DFT results

[DFT (PBEsol)] Cd4Se3Te [R3m]: theoretical electronic band gap = 0.00 eV
[hybrid DFT (HSE06)] Ti₂TlN [R3m]: theoretical electronic band gap = 0.00 eV
[DFT-LDA] CrFI₂ [Immm]: density of states N(E) averaged over approximately E_F ± 0.2 eV = 0.227 states/eV per atom, ⟨v_F⟩ = 2.085 10⁵ m/s, spin polarisation in the vicinity of the Fermi level = 99.92 %, largest local spin magnetic moment μ_spin = 2.789 μ_B
[optB86b-vdW] TaW₃Co₈ [P-4m2]: theoretical electronic band gap = 0.00 eV
[DFT (PBEsol)] Mn₂₃C₆ [Fm-3m] (remark: doubtful): volume = 9.3 Å3/atom; vs experiment: volume = 10.25 Å³/atom (298 K, diffraction)
[BLYP] CaAgTe₂ [P4/mmm]: theoretical electronic band gap = 0.00 eV
[optB88-vdW] TiSi₃O₈ [P2/m], +1.5% biaxial strain parallel to (001): theoretical electronic band gap = 1.23 eV
[BEEF-vdW] VPt₄Ni₃Si₄ [Pm] (remark: doubtful: it includes the strain energy of another functional's geometry): ΔH_f = -0.55 eV atom⁻¹
[rVV10] CB4Cl6O [R3m]: volume = 20.8 Å3/atom; vs experiment: volume = 22.69 Å³/atom (292 K, diffraction)
[hybrid DFT (HSE06)] monoclinic indium tantalate, -1% biaxial strain parallel to (001): theoretical electronic band gap = 5.37 eV
[MEAM (force field)] L12 CoPt₃, +2% biaxial strain parallel to (110): energy difference ΔE with respect to the unstrained lattice = 12.19 meV per atom, average in-plane stress (tensile positive) = 6.740 GPa
[r2SCAN+rVV10] ordered SnSe₀.₅Te₀.₅ [Pmn2₁], +2.4% strain along the [100] axis, no transverse cell relaxation: CBM effective mass = 0.22 m_e
[optB88-vdW] V₂ReS₄Se₂ [P3m1], using the Ta₂ReS₄Se₂ cell parameters: magnetic moment = 0.20 μB per atom
[MACE-MPA-0 (machine-learned potential)] Ru3Ni7 [C2/m]: volume = 11.9 Å3/atom
[DFT (PBEsol)] Cd4MnS4Se [I-4], spins alternating (110) planes: largest local spin magnetic moment μ_spin = 4.062 μ_B, energy relative to the FM-initialized state = -5.68 meV per Mn atom
[DFT (r2SCAN)] wurtzite AlN [P63mc], +4.5% shear strain between [1-100] and [11-20]: energy difference ΔE with respect to the unstrained lattice = 8.880 meV per atom, shear stress = 6.073 GPa